With the study of a defect (r2SCAN, against HSE06's band edges, with one trapped carrier's self-interaction removed), we obtain for Ge-site Ga in BeZnGe2N4 (Pc) a defect's formation energy in mid-gap, under the growth that favours it of 0.75 eV.
Calculations on ordered K3TlTa0.5Nb0.5O3F3 (Amm2) with r2SCAN+rVV10 yield a net magnetic moment of 0.00 μB per atom.
With DFT (r2SCAN), we obtain for the (0001) facet of hafnium tantalum aluminum carbide Hf2TaAlC2 (P6_3/mmc) a surface energy of 2.14 J/m².
Calculations on GeV2MoO10 (P2_1) (element: Li) with r2SCAN+U yield a capacity on filling it with Li of 61 mAh/g.
Measurements on Sr2GaTaO6 (I4/m) find a volume of 12.27 Å³/atom (298 K, diffraction). With DFT (r2SCAN), we obtain for strontium gallium tantalate (I4/m) a volume of 12.3 Å³ per atom.
With DFT (r2SCAN), we obtain for the (01-18) facet of scandium tantalum carbide ScTa3C4 (R-3m) an adsorption energy of H by r2SCAN of -0.53 eV.
With hybrid DFT (HSE06), we obtain for GaTeI (P3m1) a computed least direct gap of 1.70 eV.
With DFT (r2SCAN), we obtain for the yttrium copper magnesium sulfide YCuMg3S5 (P3m1) a formation energy of -1.58 eV per atom.